Calculated properties

ordered Ge₀.₂₅Si₀.₇₅ (Pmn2₁), +3% equibiaxial strain in (010)
functional: SevenNet-l3i5 (machine-learned potential)
remark: without LO-TO splitting
ω_max(Γ): 422 cm^-1
measured: Ge0.25Si0.75 (diamond-type random alloy, Fd-3m): highest zone-centre phonon = 502 cm⁻¹ (film, 300 K, Raman scattering)

AgMnAsS₃ (Cc)
functional: MACE-MPA-0 (machine-learned potential)
remark: not the ground state; without LO-TO splitting
ω_max(Γ): 350 cm^-1